With BEEF-vdW, we obtain for monoclinic KZn4B3O9 (space group P2/c, No. 13) a formation energy from the elements of -2.0 eV atom⁻¹. With BLYP, we obtain for antifluorite Li<sub>2</sub>S (space group No. 225) a calculated smallest direct band-gap energy E<sub>g</sub>,dir of 4.32 eV. In experiments on Ti2AlN (P63/mmc), a = 2.987 Å (powder, X-ray diffraction). Calculations on Ti2AlN (space group P63/mmc) with r²SCAN+rVV10 yield a unit cell dimension a of 2.970 Å and a unit-cell edge length c of 13.601 Å. Measurements on NbBr5 (P-1) find a volume of 30.28 Å³/atom (215 K, diffraction). Calculations on NbBr5 (space group P-1) with r2SCAN yield a cell volume per atom of 33 Å^3/atom. As measured, SrAuSi3 (I4mm) has a Debye temperature of 410 K (BaNiSn3 type, polycrystal, calorimetric, specific heat). With vdW-DF2, we obtain for SrAuSi<sub>3</sub> (space group No. 107) a longitudinal sound velocity of 4.04 km s⁻¹, a shear sound velocity of 2.11 km s⁻¹ and a Debye temperature θ<sub>D</sub> of 251 K. With revPBE, we obtain for Ta<sub>2</sub>AlC MAX phase a cell volume per atom of 15 Å^3/atom. With RPBE, we obtain for filled skutterudite CeRu4P12 a Ce spin moment of 0.00 Bohr magnetons. As measured, Ga2O3 (C2/m) has a bulk modulus of 202 GPa (β). Calculations on beta-Ga<sub>2</sub>O<sub>3</sub> (space group No. 12) with RPBE yield a bulk modulus B<sub>0</sub> of 145 GPa. Experimentally, FeCr2O4 (Fd-3m) has a = 8.393 Å (spinel). Calculations on FeCr2O4 (space group Fd-3m) with PBE yield a unit cell dimension a of 8.380 Å. Calculations on zircon-type HoPO<sub>4</sub> with HSE06+D3 yield an elastic tensor component C<sub>33</sub> of 400 GPa, an elastic tensor component C<sub>44</sub> of 83.1 GPa and an elastic tensor component C<sub>66</sub> of 18.7 GPa. As measured, ErBiW2O9 (Pnma) has a volume of 13.79 Å³/atom (293 K, diffraction). With PBEsol, we obtain for ErBiW<sub>2</sub>O<sub>9</sub> (space group No. 62) a cell volume per atom of 13 Å^3/atom. Experiment gives VAl3 (I4/mmm) a = 3.777, c = 8.324 Å (powder X-ray diffraction). With revPBE, we obtain for D022 VAl<sub>3</sub> a unit cell dimension a of 3.789 Å and a unit-cell edge length c of 8.352 Å. Calculations on tetragonal KBH<sub>4</sub> with r²SCAN0 yield a calculated smallest direct band-gap energy E<sub>g</sub>,dir of 8.40 eV. In the lab, KEuGeS4 (P21) shows a band gap of 1.71 eV. Calculations on KEuGeS<sub>4</sub> (space group No. 4) with HSE06 yield a calculated band gap of 1.0 eV. With PBE, we obtain for Cs2AgVS4 (space group Fddd) a formation energy from the elements of -1.0 eV atom⁻¹. With PBE0, we obtain for rock-salt LaS (space group No. 225) (remark: without LO-TO splitting) an ω<sub>max</sub>(Γ) of 265 1/cm.